When tetragonal CoNi2Si6 (I4/mmm) (at 4.5 GPa) is calculated with GGA-PBEsol, the a-axis lattice constant is 3.754 Å, the c is 15.87 Å, the density is 5.122 g/cm^3 and the average nearest-neighbor distance is 2.284 Å.

When YScTa2O8 (P2) is calculated with GW (G₀W₀@PBE), the theoretical band-gap energy is 5.9 eV.

We ran GGA-PBE on trigonal HgZnTe2 (P3m1) (biaxial ε_∥ = -1.5%, (0001) plane) and found that its a-axis lattice constant is 4.457 Å, its c is 7.540 Å, its density is 6.672 g/cm^3, its average nearest-neighbor distance is 2.724 Å, its shortest bond length from Te to its first coordination sphere is 2.679 Å and its maximum first-shell Te–neighbour separation r_max is 2.842 Å.

We ran GGA-PBEsol on Cs2BaSnI6 (P4/m) (+1% biaxial strain in the (001) plane, other dimensions held) and found that its strain energy E_s is 0.967 meV per atom and its average in-plane stress (σ_xx + σ_yy)/2 (tensile > 0) is 0.315 GPa.

When tetragonal BaCaHf2O6 (P4/mmm) is calculated with PET-OMat-S (machine-learned potential) (remark: without LO-TO splitting), the highest phonon wavenumber at q = 0 (without LO–TO splitting) is 806 cm-1.

We ran HSE06@PBE on Li2TaNbO6 (R3) (+1.5% biaxial strain in the (11-20) plane) and found that its theoretical minimum direct band gap is 5.373 eV.

When defect chalcopyrite CdIn2Te4 (I-4) (-0.8% uniaxial strain along [001]) is calculated with GGA-PBEsol, the conduction-band effective mass is 0.09 m_e. Experiment gives unstrained CdIn2Te4 (I-4) an electron mass of 0.15 m_e (approximate, thermoelectric power).

When trigonal Sn2SSe3 (P-3m1) is calculated with DFT-LDA, the conduction-band effective mass is 0.32 m_e.

We ran PET-OMAD-S (machine-learned potential) on tetragonal GeMgSeTe (P4/mmm) and found that its G_H is 34.53 GPa, its Young's modulus (Voigt–Reuss–Hill average) is 86.37 GPa, its C11 is 98.12 GPa, its C12 is 52.91 GPa, its C13 is 20.26 GPa and its C33 is 136.4 GPa.

We ran PBE+D3 on tetragonal MgAlCH (P4/mmm) (+0.75% uniaxial deformation along [110]) and found that its electronic DOS in a window of about ±0.2 eV centered on the Fermi energy is 0.104 states/eV per atom, its strain energy E_s is 0.210 meV per atom and its stress along the uniaxial loading direction (positive for tension) is 1.093 GPa.

We ran PBE+D3(BJ) on tetragonal Rb2Mg2SbBi (P4mm) (+2% [001] uniaxial strain, lateral dimensions fixed) and found that its theoretical minimum direct band gap is 0.617 eV.

When rhombohedral Ge3Sn (R3m) (-1.5% uniaxial deformation along [11-20]) is calculated with GFN1-xTB (tight binding), the volume is 26 Å³ per atom.

When trigonal In2AlP2As (P3m1) (+3% biaxial strain in (0001), no Poisson relaxation) is calculated with AM05, the conduction-band effective mass is 0.04 m_e.

When tetragonal HfNbC2 (P4/mmm) is calculated with GGA-PBE, the volume is 12 Å³ per atom.

When monoclinic CdMg2ZnS3Se (Cm) (biaxial ε_∥ = +2.4%, (001) plane) is calculated with SevenNet-0+D3(BJ) (machine-learned potential), the strain energy E_s is 4.149 meV per atom and the average in-plane stress (σ_xx + σ_yy)/2 (tensile > 0) is 1.179 GPa.

We ran DFT-LDA on orthorhombic LiInOTe (Pmm2) and found that its wavenumber of the lowest-lying optical phonon at the Brillouin zone centre (negative if imaginary) is 57.57 cm-1.

We ran GGA-PBE on orthorhombic Co3SiP2 (Cmc21) and found that its a-axis lattice constant is 9.803 Å, its unit-cell parameter b is 5.914 Å and its c is 4.983 Å.

When trigonal In4TeSe2S (P3m1) is calculated with PET-MAD-S 1.6+D3(BJ) (machine-learned potential), the C44 is 9.35 GPa and the Poisson's ratio (Voigt–Reuss–Hill average) is 0.275.

When hexagonal WZrS2Te2 (P-6m2) is calculated with rVV10, the formation enthalpy is -0.6 eV atom⁻¹.

When tetragonal Ba3RhNbO7 (I4mm) is calculated with GGA-PBEsol, the a-axis lattice constant is 4.064 Å, the c is 21.31 Å, the density is 6.789 g/cm^3 and the average nearest-neighbor distance is 2.163 Å.

We ran GGA-PBE on monoclinic H4MnO2Cl2 (C2/m) and found that its volume is 14 Å³ per atom. Experiment gives H4MnO2Cl2 (C2/m) a volume of 13.22 Å³/atom (diffraction).

We ran PBE+D3(BJ) on W2MoReS8 (Pm) and found that its mean distance between the sulfur site and the 3 closest atoms is 2.426 Å.

When trigonal InGaAs2 (P3m1) is calculated with GFN1-xTB (tight binding), the volume is 25 Å³ per atom.

When PtCuAl2 (P4/mmm) is calculated with GGA-PBEsol, the electronic DOS in a window of about ±0.2 eV centered on the Fermi energy is 0.249 states/eV per atom, the average v_F is 10.47 10⁵ m/s, the G_H is 49.64 GPa, the Young's modulus (Voigt–Reuss–Hill average) is 135.5 GPa, the C11 is 257.6 GPa and the C12 is 86.21 GPa.

We ran WC on trigonal In3PAsSb (P3m1) (remark: doubtful: it includes the strain energy of another functional's geometry) and found that its formation enthalpy is -0.1 eV atom⁻¹.

We ran HSE06@PBE on tetragonal CSi5N8 (I-4) and found that its theoretical minimum direct band gap is 4.024 eV.

We ran GGA-PBEsol on orthorhombic Pb2ZrGeO6 (Amm2) and found that its conduction-band effective mass is 0.59 m_e.

When trigonal TiMoN2 (P3m1) is calculated with PET-OMat-S (machine-learned potential), the formation enthalpy is -1.0 eV atom⁻¹.

When orthorhombic HfZrGe2O8 (Pmmm) (biaxial ε_∥ = -1%, (001) plane) is calculated with GGA-PBE, the m_h* (harmonic average over directions) is 2.157 m_e, the strain energy E_s is 3.888 meV per atom and the average in-plane stress (σ_xx + σ_yy)/2 (tensile > 0) is -5.496 GPa.

When Heusler MnCo2Si (Fm-3m) is calculated with DFT-LDA, the volume is 10 Å³ per atom. In experiments on it, the volume is 11.09 Å³/atom (diffraction).

We ran revTPSS on tetragonal VSiO4 (I41md) (remark: doubtful: it includes the strain energy of another functional's geometry) and found that its formation enthalpy is -2.5 eV atom⁻¹.

We ran GGA-PBEsol on orthorhombic TaWN2 (Amm2) (in the unit cell of TaNbN2) and found that its electronic DOS in a window of about ±0.4 eV centered on the Fermi energy is 0.394 states/eV per atom.